Calculated properties

trigonal antimony triiodide, using the r2SCAN-rVV10 relaxed structure by G0W0@HSE06 => calculated minimum direct energy gap 3.11 eV; vs expt.: band gap 2.3 eV
Nd2Te3 (neodymium(III) telluride) [Pnma, No. 62] by PBE+D3 => heat of formation -1.5 eV/atom; vs expt.: Nd2Te3 (phase not stated): formation enthalpy -190 kcal/mol (298 K)
C14 YOs2 [P63/mmc, No. 194] by optB86b-vdW => heat of formation -0.3 eV/atom; vs expt.: formation enthalpy -74.4 kJ/mol (powder, direct synthesis calorimetry at 1473 K)
cubic cobalt(II,III) oxide by r2SCAN => calculated minimum direct energy gap 1.32 eV
Eu3S4 [I-43d] by revPBE+D3 => spin magnetic moment μS on the europium atom 6.42 Bohr magnetons
MAX-phase V2GeC by OFR2 => net spin moment 0.0 μB per atom
TlCr5Se8 [C2/m] by PBE+D3 (remark: D3 may have made this false) => a-axis length 18.390 Å, b-axis lattice constant 3.653 Å, c-axis lattice parameter 9.023 Å, crystallographic angle β 104.07 degrees; vs expt.: a = 18.699, b = 3.594, c = 8.942 Å (diffraction, on the paper's own axes)
MnV2O4 [Fd-3m, No. 227] by r2SCAN => spin magnetic moment μS on the manganese atom 3.88 Bohr magnetons, spin magnetic moment μS on the vanadium atom 1.52 Bohr magnetons; vs expt.: ordered moment 4.2 μB (for Mn, roughly, at 5 K, by neutron diffraction, on a powder), ordered moment 1.3 μB (for V, roughly, at 5 K, by neutron diffraction, on a powder)
GdFe3(BO3)4 [R32] by PBE0 => calculated minimum direct energy gap 4.55 eV
LaRh [Cmcm] by MS2 => heat of formation -0.6 eV/atom; vs expt.: formation enthalpy -113 kJ/mol (298 K, high temperature calorimetry)
Ba2NiWO6 [Fm-3m] by revPBE => mean atomic volume 14 Å³/atom; vs expt.: volume 13.11 Å³/atom (diffraction)
zinc-blende beryllium selenide by PBEsol => mean atomic volume 17 Å³/atom
beta-manganese sulfide by r2SCAN+D4 => long-wavelength transverse optical (TO) phonon frequency 292 1/cm
Co3S4 (tricobalt tetrasulfide) [Fd-3m, No. 227] by BLYP => a-axis length 9.592 Å; vs expt.: a = 9.401 Å (linnaeite, spinel type, 298 K, X-ray diffraction)
cubic Laves phase yttrium dialuminide by B3LYP => shear modulus (isotropic average) 60.1 GPa, effective isotropic Young modulus Y 144 GPa, isotropic Poisson's ratio 0.196, elastic stiffness coefficient c11 171 GPa, elastic stiffness coefficient c12 32.7 GPa, elastic stiffness coefficient c13 32.7 GPa; vs expt.: C11 171 GPa
Sr2YNbO6 (strontium yttrium niobate) [P21/c, No. 14] by r2SCANh (remark: of the electrons alone, at long wavelengths) => index of refraction (n) 2.01, linear birefringence 0.00951
marcasite-type osmium diphosphide by PBE => heat of formation -0.5 eV/atom; vs expt.: formation enthalpy -33 kcal/mol (298 K)
alpha-manganese orthosilicate by PBEsol => heat of formation -1.9 eV/atom; vs expt.: formation enthalpy -1730.5 kJ/mol (298 K)
Ca3Ga3TaSi2O14 [P321] by optB88-vdW => heat of formation -2.9 eV/atom
orthorhombic calcium metagermanate perovskite by vdW-DF-cx => shear modulus (isotropic average) 106 GPa, effective isotropic Young modulus Y 267 GPa, isotropic Poisson's ratio 0.254, elastic stiffness coefficient c11 307 GPa, elastic stiffness coefficient c12 113 GPa, elastic stiffness coefficient c13 108 GPa; vs expt.: shear modulus 109 GPa (perovskite, isotropic aggregate value)
SbSBr [Pnma] by B3LYP (remark: it relaxed far from the starting structure) => calculated energy band gap 2.7 eV; vs expt.: band gap 2.22 eV (SbSI type)
FeGa3 [P42/mnm] by HSEsol => TD 457 K; vs expt.: Debye temperature 382 K (single crystal, calorimetric, T^3 term of heat capacity below 3 K)
NaOsO3 [Pnma, No. 62] by r2SCAN+D3 => mean atomic volume 11 Å³/atom
tetragonal dimanganese antimonide by HSE06 => spin magnetic moment μS on the manganese atom 4.56 Bohr magnetons; vs expt.: ordered moment 2.13 μB (Cu2Sb type, for Mn, Mn I site)